Simulation summary

Formula & Symmetry & System & Functional & Remark & Result & measured \\
\hline
CsSn₄As₃ & P4/mmm & - & LDA & - & formation energy -0.1 eV/atom & - \\
SnPtSe4 & P3m1 & - & PBE+rVV10L & - & formation energy -0.4 eV/atom & - \\
W₂MoS₅Se & - & nanosheet & r²SCAN+rVV10 & doubtful & ionization energy 6.0 eV & - \\
BaPbZr₂O₆ & Amm2 & - & MACE-MPA-0+D3(BJ) (machine-learned potential) & - & shear modulus (Hill average) 70.57 GPa; Young's modulus (Hill average) 181.3 GPa & - \\
MgScS₂I & I-4m2 & - & LDA & - & lowest optical phonon at the zone centre (negative if imaginary) 33.42 cm⁻¹ & - \\
ordered Si₀.₇₅Ge₀.₂₅O₂ & R-3 & +3% biaxial strain in the (0001) plane, other dimensions held & PBEsol & - & hole mass (harmonic mean over directions) 1.246 m_e; energy relative to the unstrained cell 25.94 meV/atom; mean in-plane stress, positive in tension 17.10 GPa & - \\
NaZnAs & P4/nmm & +1.5% biaxial strain in the (001) plane & LDA & without LO-TO splitting & highest zone-center phonon frequency 242 cm-1 & - \\
CdTe & - & - & PBE+D3(BJ) & without LO-TO splitting & highest zone-center phonon frequency 144 cm-1 & highest zone-centre phonon = 141 cm⁻¹ (Raman scattering) \\
AgNaSe & Pnma & - & PBE & - & formation energy -0.6 eV/atom & - \\
AuAlBr₄ & R-3m & - & PBE+D3 & - & density of states within about 0.2 eV of the Fermi level 1.004 states/eV per atom & - \\
LaRu2Ge2 & I4/mmm & on the lattice of HoRu2Ge2 & r2SCAN & - & density of states within about 0.2 eV of the Fermi level 0.397 states/eV per atom & - \\
rock-salt SrSe & Fm-3m & +3% biaxial strain in the (001) plane, other dimensions held & PBE0 & - & calculated band gap 4.3 eV & unstrained SrSe (NaCl type, Fm-3m): band gap = 3.81 eV (single crystal, 2 K, indirect, X conduction band to Gamma valence band) \\
InAl2P3 & P3m1 & - & PET-MAD-S 1.6 (machine-learned potential) & - & bulk modulus 74 GPa & - \\
AlB2-type TaB₂ & P6/mmm & - & PBE & - & density of states within about 0.2 eV of the Fermi level 0.325 states/eV per atom; mean Fermi velocity 8.842 10⁵ m/s & - \\
Zn2HfSiO6 & P21/c & - & r2SCAN & - & mean electron effective mass 0.36 m_e & - \\
rock-salt HfN & - & - & PBE & - & bulk modulus 270 GPa & bulk modulus = 306 GPa (rock salt) \\
CoFe & Cmmm & - & LDA & - & density of states within about 0.2 eV of the Fermi level 1.115 states/eV per atom; mean Fermi velocity 3.076 10⁵ m/s; spin polarisation near the Fermi level -54.57 %; largest spin moment on one atom 2.432 μB & CoFe (ordered CsCl type, Pm-3m): ordered moment = 3.05 μB (for Fe, approximate) \\
RuWO₅ & I4mm & at 1.5 GPa & PBEsol & - & lattice constant a 5.202 Å; lattice constant c 8.550 Å; density 5.238 g/cm³; mean distance to the nearest neighbour 1.838 Å; shortest distance from W to its first shell of neighbours 1.784 Å; longest distance from W to its first shell of neighbours 1.859 Å & - \\
CaCoCr₃O₈ & R-3m & - & PBE+U & - & net magnetic moment 0.5 μB/atom & - \\
ZrGe3Si2N8 & Pm & - & MACE-MPA-0 (machine-learned potential) & - & volume 13 Å³/atom & - \\
InN & - & at 3 GPa & PBE & - & bulk modulus 136 GPa & InN (wurtzite, P63mc) at ambient pressure: bulk modulus = 125 GPa (X-ray diffraction) \\
Cu₂In₃ & C2/m & - & PBEsol & - & calculated band gap 0.0 eV & - \\
Ca2InCoO5 & Cc & - & PBE+U & - & lattice constant a 16.59 Å; lattice constant b 5.621 Å; lattice constant c 5.412 Å; β of the conventional cell 109.0 ° & - \\
BaCaZr2O6 & P4/mmm & - & PBE & - & lattice constant a 4.187 Å; lattice constant c 8.370 Å; density 5.159 g/cm³; mean distance to the nearest neighbour 2.250 Å; shortest distance from O to its first shell of neighbours 2.044 Å; longest distance from O to its first shell of neighbours 2.141 Å & - \\
ZrSnSe₄ & - & nanosheet, -1% uniaxial strain along a shortest lattice vector & PBEsol & - & lattice constant a 3.675 Å; lattice constant b 6.699 Å; mean distance to the nearest neighbour 2.677 Å; height between the outermost atoms 3.208 Å; shortest distance from Zr to its first shell of neighbours 2.668 Å; longest distance from Zr to its first shell of neighbours 2.712 Å & - \\
ZrCuInBi & P4/nmm & +2% biaxial strain in the (001) plane, other dimensions held & PBE & - & density of states within about 0.2 eV of the Fermi level 0.480 states/eV per atom; energy relative to the unstrained cell 8.681 meV/atom & - \\
GeSi4 & R3m & -1.5% uniaxial strain along [11-20] & Tersoff (force field) & - & energy relative to the unstrained cell 2.039 meV/atom; uniaxial stress, positive in tension -2.100 GPa & - \\
MnCoNi6 & P4/mmm & - & PBEsol & - & volume 11 Å³/atom & - \\
Pd4GeSi3 & Cmc21 & - & AM05 & - & volume 15 Å³/atom & - \\
ZnPb₃O₄ & P4mm & - & PBE+D3 & - & calculated band gap 1.6 eV & - \\
cubic perovskite BaTiO₃ & - & - & PBEsol & - & lattice constant a 3.982 Å; density 6.133 g/cm³; mean distance to the nearest neighbour 2.156 Å & a = 3.98 Å (E2_1 (perovskite type)), density = 6.02 g/cm³ (cubic) \\
In₄Al₂PSb₅ & P3m1 & - & PBEsol & - & formation energy -0.1 eV/atom & - \\